First-principles data

| compound | space group | case | experiment | method | remark | largest spin moment on one atom [μB] |
|---|---|---|---|---|---|---|
| Na3As-type Rb3Sb | - | germanium-on-antimony substitution, site fraction 1/6 | - | hybrid DFT (HSE06) | - | 0.243 |
| Mn2VPO7 | Cm, monoclinic | - | - | DFT (r2SCAN) | - | 3.902 |
| Ta3CrSe8 | - | two-dimensional (2D) nanosheet | - | hybrid DFT (HSE06) | - | 2.552 |
| CsMnSb | P4/nmm, tetragonal | - | ordered moment = 4.31 μB (for Mn, at 10 K, by neutron diffraction) | DFT (LDA) | - | 4.248 |
| LiCrSSe | R3m, rhombohedral | - | - | RPBE | - | 2.973 |
| CeAlSi | I4_1md, tetragonal | (1 1 0) slab, slab thickness = 4.4 Å | - | DFT-PBEsol | - | 0.766 |
| Ni2TiO4 | Fd-3m | - | - | mBJ | - | 1.755 |
| LiCoF4 | P2_1/c, monoclinic | (0 1 0) slab, slab thickness = 9.6 Å | - | PBE+U | not the ground state | 3.259 |
| SnSiO4 | Cmmm, orthorhombic | neutral vacancy on the tin sublattice, 24-atom simulation cell, -1.5% equibiaxial strain parallel to (010), a {110} plane of the underlying tetragonal lattice | - | DFT-PBEsol | - | 0.619 |
| MgZnGe2Sb4 | I-4, tetragonal | neutral vacancy on the germanium sublattice (site 2 of 2), 32 atoms/cell | - | HSEsol | - | 0.000 |
| RbLiO | P6_3/mmc, hexagonal | lead-on-lithium substitution, site fraction 1/8 | - | RPBE | - | 0.065 |
| SiGe | P3m1, trigonal | neutral vacancy on the germanium sublattice, 36 atoms/cell | - | hybrid DFT (HSE06) | - | 0.000 |